ordered AlSb₀.₂₅P₀.₇₅ (space group No. 215), lattice parameters set to Al₄AsP₃ values by GFN1-xTB (tight binding) → longitudinal sound speed in the polycrystalline material 6.229 km/s, v_t (polycrystal) 3.147 km/s, Debye temperature Θ_D from the average sound velocity 378.2 K
Al3As2Sb (space group Pm) by GGA-PBE → longitudinal sound speed in the polycrystalline material 5.297 km/s, v_t (polycrystal) 3.047 km/s, Debye temperature Θ_D from the average sound velocity 341.9 K
BiGaSr₂O₆ (space group No. 225) by PET-OMat-S (machine-learned potential) → longitudinal sound speed in the polycrystalline material 5.740 km/s, v_t (polycrystal) 3.236 km/s, Debye temperature Θ_D from the average sound velocity 447.5 K
half-Heusler BiPdY by r²SCAN → longitudinal sound speed in the polycrystalline material 3.967 km/s, v_t (polycrystal) 2.152 km/s, Debye temperature Θ_D from the average sound velocity 244.6 K
KRbAu2 (space group Fm-3m) by GGA-PBE → longitudinal sound speed in the polycrystalline material 1.921 km/s, v_t (polycrystal) 1.082 km/s, Debye temperature Θ_D from the average sound velocity 109.8 K
CaB6 (space group Pm-3m) by GGA-PBEsol → longitudinal sound speed in the polycrystalline material 10.36 km/s, v_t (polycrystal) 5.832 km/s, Debye temperature Θ_D from the average sound velocity 894.8 K [expt.: Debye temperature 1085 K]
zincblende MgSe by SevenNet-0 (machine-learned potential) → longitudinal sound speed in the polycrystalline material 4.838 km/s, v_t (polycrystal) 2.503 km/s, Debye temperature Θ_D from the average sound velocity 278.1 K
ordered Mg₀.₅Zn₀.₅Al₂O₄ (space group No. 216) by MACE-MPA-0+D3(BJ) (machine-learned potential) → longitudinal sound speed in the polycrystalline material 9.156 km/s, v_t (polycrystal) 5.006 km/s, Debye temperature Θ_D from the average sound velocity 783.5 K
ReCrPb₂O₆ (space group No. 225) by SevenNet-l3i5 (machine-learned potential) → longitudinal sound speed in the polycrystalline material 4.463 km/s, v_t (polycrystal) 2.166 km/s, Debye temperature Θ_D from the average sound velocity 310.5 K
Heusler Co2MnGa (space group Fm-3m) by PET-OMat-S (machine-learned potential) → longitudinal sound speed in the polycrystalline material 6.179 km/s, v_t (polycrystal) 3.406 km/s, Debye temperature Θ_D from the average sound velocity 500.4 K [expt.: Debye temperature 360 K (L21 full Heusler, single crystal, calorimetric, specific heat)]
GaAs (space group No. 205), lattice parameters set to InAs values by GFN1-xTB (tight binding) → longitudinal sound speed in the polycrystalline material 3.741 km/s, v_t (polycrystal) 2.243 km/s, Debye temperature Θ_D from the average sound velocity 255.9 K [expt.: unstrained GaAs (F-43m): longitudinal speed of sound 5150 m/s, transverse speed of sound 3.35 km/s (300 K); unstrained GaAs (zinc blende, F-43m): Debye temperature 348 K (from elastic constants)]
rocksalt SnTe by MACE-MPA-0 (machine-learned potential) → longitudinal sound speed in the polycrystalline material 3.235 km/s, v_t (polycrystal) 1.822 km/s, Debye temperature Θ_D from the average sound velocity 188.7 K [expt.: longitudinal speed of sound 3005 m/s, transverse speed of sound 1.75 km/s (ultrasonic pulse echo), Debye temperature 132 K (cubic)]
L12 Pt3Fe (space group Pm-3m) by MACE-MPA-0 (machine-learned potential) (remark: not the ground state) → longitudinal sound speed in the polycrystalline material 4.624 km/s, v_t (polycrystal) 2.365 km/s, Debye temperature Θ_D from the average sound velocity 320.2 K
cubic ZrBaO₃ (space group No. 221) by MACE-MPA-0 (machine-learned potential) → longitudinal sound speed in the polycrystalline material 6.653 km/s, v_t (polycrystal) 3.788 km/s, Debye temperature Θ_D from the average sound velocity 503.6 K [expt.: Debye temperature 544 K (from elastic constants, ultrasonic pulse echo)]
antiperovskite ZnFe₃C by PET-OMat-S (machine-learned potential) → longitudinal sound speed in the polycrystalline material 6.126 km/s, v_t (polycrystal) 3.353 km/s, Debye temperature Θ_D from the average sound velocity 506.1 K
B20 RhSi (space group No. 198) by LDA → longitudinal sound speed in the polycrystalline material 6.721 km/s, v_t (polycrystal) 3.367 km/s, Debye temperature Θ_D from the average sound velocity 482.9 K
TaWCo4 (space group F-43m) by EAM (force field) → longitudinal sound speed in the polycrystalline material 4.916 km/s, v_t (polycrystal) 2.446 km/s, Debye temperature Θ_D from the average sound velocity 348.1 K
cubic HfSrO₃ (space group No. 221) by PET-MAD-S 1.6 (machine-learned potential) → longitudinal sound speed in the polycrystalline material 6.421 km/s, v_t (polycrystal) 3.767 km/s, Debye temperature Θ_D from the average sound velocity 516.6 K [expt.: HfSrO3 (orthorhombic perovskite, Pnma): longitudinal speed of sound 6118 m/s (ceramic, 298 K, 91% dense, ultrasonic pulse-echo), transverse speed of sound 3531 m/s (ceramic, 298 K, 91% dense, ultrasonic pulse-echo), Debye temperature 490 K (ceramic, from elastic constants, 91% dense, ultrasonic pulse-echo)]
Pd₃LaSe₄ (space group No. 223) by GGA-PBE (remark: doubtful) → longitudinal sound speed in the polycrystalline material 4.070 km/s, v_t (polycrystal) 1.868 km/s, Debye temperature Θ_D from the average sound velocity 221.8 K
zincblende CdSe, lattice parameters set to HgSe values by Stillinger-Weber (force field) → longitudinal sound speed in the polycrystalline material 4.033 km/s, v_t (polycrystal) 2.331 km/s, Debye temperature Θ_D from the average sound velocity 253.2 K [expt.: unstrained CdSe (P63mc): longitudinal speed of sound 3.68 km/s (polycrystal, 295 K, ultrasonic pulse-echo), transverse speed of sound 1.54 km/s (300 K), Debye temperature 181 K]
CsCl-type GaIr, lattice parameters set to IrAl values by SevenNet-0 (machine-learned potential) → longitudinal sound speed in the polycrystalline material 4.279 km/s, v_t (polycrystal) 1.335 km/s, Debye temperature Θ_D from the average sound velocity 188.9 K
spinel In₂NiS₄ by PET-OMat-S (machine-learned potential) → longitudinal sound speed in the polycrystalline material 4.445 km/s, v_t (polycrystal) 1.975 km/s, Debye temperature Θ_D from the average sound velocity 240.7 K
B2 CoAl (space group Pm-3m) by CHGNet 0.3.0 (machine-learned potential) → longitudinal sound speed in the polycrystalline material 6.311 km/s, v_t (polycrystal) 3.012 km/s, Debye temperature Θ_D from the average sound velocity 445.2 K [expt.: Debye temperature 630 K (calorimetric, adiabatic low-temperature calorimetry)]
Pb₃La (space group No. 221) by PET-OMAD-S (machine-learned potential) → longitudinal sound speed in the polycrystalline material 2.291 km/s, v_t (polycrystal) 0.902 km/s, Debye temperature Θ_D from the average sound velocity 98.51 K